Computed values

[r²SCAN] NaBaP [F4̄3m]: calculated band gap = 1.56 eV
[r²SCAN] Ge7Si [P-4m2], +2% uniaxial strain along [100], other dimensions held: lowest optical phonon at the zone centre (negative if imaginary) = 76.56 cm⁻¹
[HSE] Cs2SCl2Br4 [I4/mmm]: calculated band gap = 2.58 eV
[PET-OMat-S (machine-learned potential)] FePd3Ni4 [I4/mmm]: formation energy = -0.02 eV per atom
[SevenNet-l3i5 (machine-learned potential)] Al₂AgAuO₄ [P6̄m2]: shear modulus (Hill average) = 56.46 GPa, Young's modulus (Hill average) = 151.6 GPa, elastic constant C11 = 271.5 GPa, elastic constant C12 = 97.58 GPa, elastic constant C13 = 80.37 GPa, elastic constant C33 = 398.5 GPa
[r²SCAN] BaCuSbTe₃ [P2₁/m]: volume = 33.1 Å³ per atom
[HSE] W₄Ru₅Ag [C2/m] (remark: doubtful: it includes the strain energy of another functional's geometry): formation energy = 0.17 eV per atom
[GGA-PBEsol] RuCoPbO6 [P312], -0.75% uniaxial strain along [0001]: calculated band gap = 0.00 eV
[mBJ] monoclinic Cu₂SiS₃: calculated band gap = 1.75 eV; vs measured: band gap 2.56 eV (powder)
[evGW0@PBEsol] C₅H₄N₂O₃Se₂ [P1̄], at 2 GPa: calculated smallest direct gap = 4.181 eV
[HSE] TaCoRh6 [P4/mmm]: calculated band gap = 0.00 eV
[PET-OMat-S (machine-learned potential)] Mo₄V [I4/m]: lowest optical phonon at the zone centre (negative if imaginary) = 172.2 cm⁻¹
[r2SCAN+D3(BJ)] Al4N2PAs [Pmm2]: onset of strong absorption (10 per μm) = 1.996 eV, reflectance at 589 nm = 24.66 %, refractive index at 589 nm = 2.866, extinction coefficient at 589 nm = 0.519, refractive index at 193 nm = 2.057, extinction coefficient at 193 nm = 1.723
[MACE-MPA-0 (machine-learned potential)] Mn₂IrO₄ [P2/m]: volume = 11.8 Å³ per atom
[rVV10] Fe₃Co₃Pt₄ [P3m1]: density of states within about 0.2 eV of the Fermi level = 1.036 states/eV per atom, spin polarisation near the Fermi level = -42.70 %, largest spin moment on one atom = 2.770 μB
[rev-vdW-DF2] Hf₂VS₂Se₄ [Cm]: volume = 22.2 Å³ per atom
[r2SCAN+rVV10] C₄H₁₀Br₂CuN₁₀ [P1̄], at 8 GPa: hole mass (harmonic mean over directions) = 2.685 m_e, largest spin moment on one atom = 0.593 μB
[HSE06+D3] C6H16CoN10O8 [P-1], +2.4% biaxial strain in the (001) plane: longest distance from O to its first shell of neighbours = 1.264 Å
[r2SCAN+D3(BJ)-ATM] C16H16N2S4 [P-1] (remark: doubtful): electron effective mass = 4.19 electron masses
[r²SCAN] C₄H₁₀Cl₂N₆O₄Zn [P2₁/c], at 4 GPa: static dielectric constant = 5.6
[DFT-LDA] MoNi2Si2 [I4/mmm] (remark: doubtful: it includes the strain energy of another functional's geometry): formation energy = -0.43 eV per atom
[GGA-PBEsol] fluorite-type LaH2 [Fm-3m]: bulk modulus = 67 GPa; vs measured: bulk modulus 66.7 GPa (at room temperature, by high-pressure x-ray diffraction)
[r²SCAN] EuZnSbF [P4/nmm], +1.5% shear strain between [001] and [100]: density of states within about 0.2 eV of the Fermi level = 2.029 states/eV per atom, spin polarisation near the Fermi level = 98.98 %, largest spin moment on one atom = 6.550 μB
[PET-OMat-S (machine-learned potential)] Nb3RhCo4Ir4 [P2/m]: bulk modulus = 258 GPa
[PBEsol+DMFT] Mo₂Ag₂NiAl₃ [P4mm]: largest lasting moment of a d shell in the paramagnet = 0.618 μB, largest instantaneous moment of a d shell = 1.901 μB, mass enhancement of the quasiparticles = 1.503
[mBEEF] Co₂CuAl [P4/mmm]: density of states within about 0.2 eV of the Fermi level = 0.348 states/eV per atom, mean Fermi velocity = 4.433 10⁵ m/s, spin polarisation near the Fermi level = 14.60 %, largest spin moment on one atom = 1.178 μB
[r²SCAN] Ge7C [P-43m]: Poisson's ratio (Hill average) = 0.216, Vickers hardness (empirical estimate) = 8.949 GPa, longitudinal speed of sound in a polycrystal = 5.473 km/s, transverse speed of sound in a polycrystal = 3.294 km/s, elastic Debye temperature = 401.1 K
[PET-MAD-S 1.6 (machine-learned potential)] TiNbPd₈ [P4/m]: volume = 15.2 Å³ per atom
[r²SCAN] Ag₃CuSn₂ [Amm2]: density of states within about 0.2 eV of the Fermi level = 0.276 states/eV per atom
[GFN1-xTB (tight binding)] ReWMo₂Se₈ [Imm2] (remark: doubtful: it relaxed to a cell whose proportions differ from the given one's by over 8%): volume = 19.3 Å³ per atom
[vdW-DF-C09] chloranil (C₆Cl₄O₂), at 4.5 GPa: hole mass (harmonic mean over directions) = 1.317 m_e
[PET-OMat-S (machine-learned potential)] MnFe₆Ni₇ [P4/mmm]: formation energy = -0.05 eV per atom